Computed values

We ran GGA-PBE on TaSiC2 (space group P63mc) and found that its V/N is 12.5 Å3/atom.
When AgF8H4Li3 (space group R-3m) is calculated with SevenNet-l3i5 (machine-learned potential), the V/N is 10.4 Å3/atom.
When P2S2SeY4 (space group P-42m) is calculated with GGA-PBE, the V/N is 30.2 Å3/atom.
When calcite calcium carbonate (space group R-3c) is calculated with PBE+D3, the V/N is 12.5 Å3/atom. When it is measured, the volume is 12.22 Å³/atom (diffraction).